First-principles data

r2SCAN+D3(BJ) gives Nb2CO2 (R-3m, #166) a density of states N(E) averaged over approximately EF ± 0.2 eV of 0.186 states/eV per atom.
PBEsol gives Hf3CrN4 (R-3m, #166) a density of states N(E) averaged over approximately EF ± 0.2 eV of 0.267 states/eV per atom, a spin polarization near EF of -25.71 % and a maximum site-projected spin moment of 1.919 μ_B.
SevenNet-l3i5 (machine-learned potential) predicts that TiGeO4 (I-4, #82) has a V/N of 21.8 Å³ per atom.
HSE06 gives TiNb2Ge (Cmcm, #63) a Debye temperature ΘD from the average sound velocity of 302.9 K.
HSE06 gives Ag3RuF7 (Cm) (remark: doubtful: it includes the strain energy of another functional's geometry) an enthalpy of formation of -1.47 eV per atom.
HSEsol+SOC predicts that Ti3N4 (Pnma, #62) (on the lattice of Zr3N4) (remark: doubtful: a control may not isolate what it is meant to, or may not be quite as described) has a calculated smallest valence-to-conduction band gap at the same k-point of 1.789 eV.
r2SCAN+D3(BJ) gives bismuthinite (Bi2S3) (Pnma) (at 6 GPa) a maximum distance from S to its first-shell neighbors of 2.896 angstrom and a volume change of -10.63 %.
PBEsol gives Pd2CuSn (P4/mmm) (at 2 GPa) a V/N of 14.9 Å³ per atom.
vdW-DF2 predicts that Hf3Ti2Se7Te3 (P3m1, #156) has a density of states N(E) averaged over approximately EF ± 0.4 eV of 0.356 states/eV per atom.
MACE-MPA-0 (machine-learned potential) gives post-perovskite Fe2O3 (-1.6% biaxial strain in the (001) plane) a V/N of 10.0 Å³ per atom. Experiment gives unstrained Fe2O3 (R-3c) a volume of 10.04 Å³/atom (diffraction).
r2SCAN+rVV10 predicts that Y3Co4As4 (Immm, #71) has a density of states N(E) averaged over approximately EF ± 0.4 eV of 0.633 states/eV per atom.
PET-OMat-S (machine-learned potential) gives MnGe2SeTe2 (Immm, #71) (remark: not the ground state) a Voigt–Reuss–Hill shear modulus of 27.81 GPa, a Hill Young's modulus EH of 70.48 GPa, a Voigt-Reuss-Hill Poisson ratio ν_VRH of 0.267, a longitudinal wave speed cL in a polycrystal of 3.845 km s⁻¹, a S-wave velocity of the polycrystalline material of 2.168 km s⁻¹ and a Debye temperature ΘD from the average sound velocity of 245.6 K.
r2SCAN gives YFeGa (P4/nmm, #129) (-1% biaxial strain in the (110) plane) a R(589 nm) of 49.42 %, a real refractive index (589 nm) of 2.633, a 589 nm extinction coefficient of 2.761, a real refractive index (193 nm) of 1.568 and a 193 nm extinction coefficient of 1.924.
r2SCANh predicts that MgAl2GeO6 (P-3m1, #164) has a calculated smallest valence-to-conduction band gap at the same k-point of 1.514 eV.
r2SCAN predicts that Ti4Mn3Fe (P4/mmm, #123) (+3% biaxial strain in the (100) plane, other dimensions held) (remark: doubtful) has a strain-induced change in total energy of 30.88 meV/atom.
r2SCAN gives BaSiP2O8 (C2/m, #12) (-1.6% biaxial strain in the (001) plane) a V/N of 12.2 Å³ per atom.
r2SCAN predicts that Cr7Ge (Pm-3, #200) (+2% biaxial strain in the (111) plane) has a length of lattice vector a of 4.565 angstrom, a crystal density of 7.628 g cm⁻³, a maximum distance from Cr to its first-shell neighbors of 2.825 angstrom and a perpendicular strain ε⊥ along the (111) normal of -2.027 %.
r2SCAN gives HfNi2Al5 (I4/mmm, #139) (-1.5% biaxial strain in the (001) plane) a V/N of 14.0 Å³ per atom.
TPSS predicts that Pd2AuSn (Pmmm) (remark: doubtful: it includes the strain energy of another functional's geometry) has an enthalpy of formation of -0.38 eV per atom.
rev-vdW-DF2 gives Sc2Te (P-3m1, #164) an enthalpy of formation of -0.60 eV per atom.
PBEsol predicts that scheelite-type LuVO4 (I4_1/a, #88) (+1.6% biaxial strain in the (001) plane) (remark: doubtful) has a hole effective mass (harmonic mean over directions) of 2.089 m_0.
MACE-MPA-0 (machine-learned potential) predicts that MgZrIrRh (P-42m, #111) has a V/N of 16.5 Å³ per atom.
r2SCAN+D4 predicts that C12H16Cl2AuN4O2 (P-1, #2) (at 4 GPa) has a calculated band gap Eg of 0.00 eV.
PBEsol gives LaHg2Zn (Fm-3m) a longitudinal wave speed cL in a polycrystal of 2.728 km s⁻¹, a S-wave velocity of the polycrystalline material of 0.906 km s⁻¹ and a Debye temperature ΘD from the average sound velocity of 107.7 K.